Computed values

When C<sub>10</sub>H<sub>4</sub>Cl<sub>2</sub>N<sub>4</sub>Te<sub>4</sub> in P2<sub>1</sub>/c is calculated with B3PW91, the calculated band gap is 2.02 eV.

We ran LDA on NaCdI3 in R-3 and found that its formation energy is -1.12 eV/atom.

When In<sub>2</sub>ScYN<sub>4</sub> in I-4m2 is calculated with PBEsol, the median energy of the optical transitions is 4.733 eV.

We ran PET-OMat-S (machine-learned potential) on SnY<sub>3</sub>Mg<sub>2</sub> in P-3m1 and found that its volume is 26.7 Å³/atom.

We ran r2SCAN on stannite CdCu<sub>2</sub>GeSe<sub>4</sub> and found that its lattice constant a is 5.777 Å, its lattice constant c is 11.09 Å, its density is 5.637 g/cm³, its mean distance to the nearest neighbour is 2.440 Å, its shortest distance from Ge to its first shell of neighbours is 2.407 Å and its longest distance from Ge to its first shell of neighbours is 2.407 Å. In experiments on CdCu2GeSe4 (I-42m), a = 5.748, c = 11.053 Å (tetragonal stannite, diffraction) and the density is 5.707 g/cm³ (stannite, 300 K, X-ray).

We ran PBEsol on Pt<sub>4</sub>Ru<sub>4</sub>Mo<sub>4</sub>W<sub>3</sub>Ta in Immm and found that its density of states within about 0.4 eV of the Fermi level is 0.632 states/eV per atom.

When Al<sub>8</sub>Pt<sub>4</sub>RhIr in P2/m is calculated with LDA, the calculated band gap is 0.00 eV.

When Al<sub>5</sub>Cu<sub>2</sub>Ni<sub>2</sub>Rh in P4mm is calculated with r2SCAN, the lattice constant a is 2.940 Å, the lattice constant c is 14.47 Å, the density is 6.403 g/cm³, the mean distance to the nearest neighbour is 2.514 Å, the shortest distance from Ni to its first shell of neighbours is 2.468 Å and the longest distance from Ni to its first shell of neighbours is 2.940 Å.

We ran MACE-MPA-0 (machine-learned potential) on NbGe<sub>2</sub>O<sub>6</sub> in P-31m and found that its volume is 10.7 Å³/atom.

We ran PET-OMat-S (machine-learned potential) on RbYbSe2 in P63/mmc (on the lattice of KYbSe2) and found that its elastic constant C44 is 29.88 GPa, its Poisson's ratio (Hill average) is 0.259, its longitudinal speed of sound in a polycrystal is 3.683 km/s, its transverse speed of sound in a polycrystal is 2.100 km/s and its elastic Debye temperature is 227.1 K.

When ordered InAs<sub>0.875</sub>Sb<sub>0.125</sub> in P-4m2 (under biaxial strain of +3.6% in the (001) plane) is calculated with HSE06 (remark: doubtful: the k-mesh, or the interpolation on it, may be too coarse), the energy relative to the unstrained cell is 18.78 meV/atom and the mean in-plane stress, positive in tension is 2.493 GPa.

We ran HSE06 on RuAsSe in P21 (+3% biaxial strain in the (001) plane) and found that its longest distance from Se to its first shell of neighbours is 2.635 Å and its strain normal to the (001) plane is -1.356 %.

We ran PET-OMat-S (machine-learned potential) on CaCd2S3 in C2/m and found that its lowest optical phonon at the zone centre (negative if imaginary) is 63.03 cm⁻¹.

We ran MGGAC on ZnRb<sub>2</sub>S<sub>2</sub> in Ibam and found that its calculated smallest direct gap is 3.832 eV.

When Nb<sub>2</sub>As<sub>2</sub>P in Cm is calculated with PET-OMat-S (machine-learned potential), the bulk modulus is 123 GPa.

We ran LDA on Pt<sub>2</sub>VSe<sub>3</sub>Te<sub>3</sub> in P3m1 and found that its density of states within about 0.2 eV of the Fermi level is 0.454 states/eV per atom, its spin polarisation near the Fermi level is 64.53 % and its largest spin moment on one atom is 1.546 μB.

When Ni<sub>3</sub>Cu<sub>3</sub>Mo<sub>2</sub> in P-6m2 (applied [0001]–[11-20] shear of +3.6%) is calculated with r2SCAN, the calculated band gap is 0.00 eV.

When ZnSiBiSb in I2<sub>1</sub>2<sub>1</sub>2<sub>1</sub> is calculated with MACE-MPA-0 (machine-learned potential) (remark: without LO-TO splitting), the highest zone-center phonon is 299 cm-1.

When TiSiSe in P4/nmm is calculated with PBEsol, the formation energy is -0.96 eV/atom.

We ran HSE06 on CoLaSi<sub>2</sub> in Cmcm and found that its magnetic moment is 0.20 μB/atom.

We ran SevenNet-0 (machine-learned potential) on SnLi<sub>2</sub>GeTe<sub>4</sub> in Cm (remark: without LO-TO splitting) and found that its highest zone-center phonon is 305 cm-1.

We ran SCAN+rVV10 on Hf4ZrS8Te2 in C2/m (remark: doubtful: it includes the strain energy of another functional's geometry) and found that its formation energy is -1.62 eV/atom.

We ran PBEsol on Cu<sub>4</sub>CdBaO<sub>6</sub> in Pmm2 and found that its volume is 13.3 Å³/atom.

We ran EAM (force field) on ordered W<sub>0.2</sub>Mo<sub>0.8</sub> in C2/m and found that its volume is 15.7 Å³/atom.